Compound & Symmetry & System & measured & Functional & Remark & Result \\
\hline
orthorhombic rubidium yttrium lutetium fluoride (RbYLuF$_7$) & Amm2 & - & - & HSE06 hybrid DFT & - & calculated minimum vertical band gap 8.756 eV \\
tetragonal barium copper oxide (BaCu$_2$O$_2$) & I4$_1$/amd & +2.25% [001]/[100] shear strain & - & DSH+SOC & - & calculated band gap E$_g$ 3.4 eV \\
NbIrLi & P-62m & - & - & r2SCAN meta-GGA & doubtful & mean density of states in a window of roughly ±0.2 eV centred on E$_F$ 0.743 states/eV per atom \\
SrAg6F8 & R-3 & +3% uniaxial strain along [1-100], other dimensions held & - & r2SCAN meta-GGA & doubtful & mean electronic dielectric constant ε$_∞$ 3.322; static refractive index n(0) averaged over directions 1.823 \\
monoclinic CdZn$_3$S$_2$Se$_2$ & Cm & - & - & rev-vdW-DF2 & - & E$_f$ -0.8 eV per atom \\
NbWV2Si4 & Pmm2 & - & - & GGA-PBEsol & - & mean density of states in a window of roughly ±0.2 eV centred on E$_F$ 0.557 states/eV per atom \\
rhombohedral Ta-W compound Ta$_2$W$_5$ & R$\bar{3}$m & - & - & GGA-PBEsol & - & average volume per atom 16 Å³/atom \\
tetragonal Hf-Zr-Cu compound HfZr$_2$Cu & P4/mmm & at the lattice parameters of HfZr$_2$Ag & - & r2SCAN meta-GGA & doubtful & isotropically averaged Drude plasma energy 2.793 eV; intraband plasma frequency ω$_p$ (E ∥ ab) 2.942 eV; unscreened plasma frequency along c 2.471 eV; ρ × λ parallel to the c axis 36.01 10⁻¹⁶ Ω m² \\
orthorhombic scandium indium nitride (Sc$_3$InN$_4$) & Pmmm & (010) biaxial strain, ε = +2.4% & - & optB88-vdW & - & calculated band gap E$_g$ 0.7 eV \\
orthorhombic Zn$_4$STe$_3$ & Pmm2 & - & - & r2SCAN meta-GGA & - & mean electronic dielectric constant ε$_∞$ 7.372; static refractive index n(0) averaged over directions 2.715 \\
monoclinic Gd$_4$O$_4$SeS & C2/m & - & - & HSE06 hybrid DFT & - & Poisson's ratio (Hill) 0.267; polycrystalline P-wave velocity 5.155 km/s; transverse wave speed c$_T$ in a polycrystalline solid 2.908 km/s; Debye characteristic temperature from elastic data 370.2 K \\
hexagonal Ta-Au-Al compound TaAu$_2$Al & P6$_3$/mmc & - & - & r2SCAN meta-GGA & - & average volume per atom 17 Å³/atom \\
cinnabar (HgS) & P3$_2$21 & - & band gap = 2.0 eV (hexagonal, 300 K) & M08-SO & - & calculated minimum vertical band gap 4.309 eV \\
triclinic AsF$_4$ & P1 & P = 1.5 GPa & - & GW (G0W0 from r2SCAN) & - & calculated band gap E$_g$ 8.3 eV \\
tetragonal GaAlMn$_2$LaC & P4mm & - & - & HSE06 hybrid DFT & doubtful & E$_f$ -0.2 eV per atom \\
Sc4Ru3Ir & Im-3m & - & - & PET-OMAD-S (machine-learned potential) & - & average volume per atom 16 Å³/atom \\
trigonal gallium scandium indium nitride (GaSc$_2$In$_3$N$_6$) & P3m1 & - & - & DSH & - & calculated band gap E$_g$ 2.6 eV \\
tetragonal cesium sodium lithium selenide (Cs$_2$NaLiSe$_2$) & P$\bar{4}$m2 & - & - & PET-MAD-S 1.6 (machine-learned potential) & - & bulk modulus K 20 GPa \\
cubic cobalt tin silicide (CoSnSi) & F$\bar{4}$3m & - & - & r2SCAN+rVV10 & - & E$_f$ 0.0 eV per atom \\
orthorhombic W-Pd-Pt compound WPdPt & Cmcm & - & - & PET-OMat-S (machine-learned potential) & without LO-TO splitting & highest optical phonon frequency at Γ 229 cm⁻¹ \\
CaWO4 & I41/a & +1.5% biaxial strain in the (001) plane & unstrained CaWO4 (scheelite, I41/a): highest zone-centre phonon = 912 cm⁻¹ (quoted from earlier observation) & r2SCAN meta-GGA & without LO-TO splitting & highest optical phonon frequency at Γ 920 cm⁻¹ \\
tetragonal Ba-Ag-Sn compound BaAgSn & P4/nmm & - & - & WC & - & average volume per atom 31 Å³/atom \\
tetragonal W-Au-Ag compound WAu$_2$Ag & P4/mmm & - & - & r2SCAN meta-GGA & - & ab-plane ρ × λ 8.569 10⁻¹⁶ Ω m²; ρ × λ parallel to the c axis 18.30 10⁻¹⁶ Ω m² \\
orthorhombic Cd$_4$BeSTe$_4$ & Imm2 & - & - & HSE06 hybrid DFT & - & calculated band gap E$_g$ 1.5 eV \\
α-SnS & Pnma & -1% strain applied along the [001] axis & unstrained SnS (Pnma): thermal conductivity = 1.23 W/(m K) (polycrystal, 295 K, less the electrons' part, laser flash) & r2SCAN meta-GGA & - & min. optical phonon freq. at Γ (imag. as negative) 37.85 cm⁻¹; orientation-averaged phonon thermal conductivity at room temperature 2.629 W/(m K); average κ$_L$ at room temperature (isotopically pure) 2.697 W/(m K) \\
monoclinic chromium arsenide (CrAs$_2$) & C2/m & +4.5% axial strain along [001] at fixed cross-section & - & r2SCAN meta-GGA & - & min. optical phonon freq. at Γ (imag. as negative) 125.4 cm⁻¹ \\
tetragonal Y-Ru-Au compound Y$_3$Ru$_2$Au & P4/mmm & - & - & GGA-PBEsol & - & bulk modulus K 112 GPa \\
tetragonal Ir-Co-Al-Ga compound Ir$_2$Co$_4$AlGa$_5$ & I4/mmm & - & - & HSE06 hybrid DFT & - & net magnetic moment μ 0.3 μB per atom \\
TaMoRu3Ag3 & P-6m2, #187 & at the lattice parameters of TaMoRu3Pt3 & - & BLYP & - & mean density of states in a window of roughly ±0.2 eV centred on E$_F$ 0.809 states/eV per atom \\
monoclinic Al$_4$N$_3$P & Pm & +3% biaxial (001) strain at constant perpendicular cell length & - & HSE06 hybrid DFT & - & mean nearest-neighbour (NN) spacing 1.977 Å; distance from aluminum to the closest atom in its first coordination shell 1.877 Å; distance from Al to its farthest first-shell neighbor 2.039 Å \\
tetragonal HfTa$_2$C$_2$Si & I4mm & - & - & PET-MAD-S 1.6 (machine-learned potential) & - & stiffness matrix element C44 49.02 GPa; Poisson's ratio (Hill) 0.330; polycrystalline P-wave velocity 4.999 km/s; transverse wave speed c$_T$ in a polycrystalline solid 2.521 km/s; Debye characteristic temperature from elastic data 346.3 K \\
tetragonal Mo-In compound Mo$_3$In & P4/mmm & at the lattice parameters of Ta$_3$In & - & PBEsol+SOC & - & mean density of states in a window of roughly ±0.2 eV centred on E$_F$ 0.730 states/eV per atom; mean Fermi velocity ⟨v$_F$⟩ 3.143 10⁵ m/s \\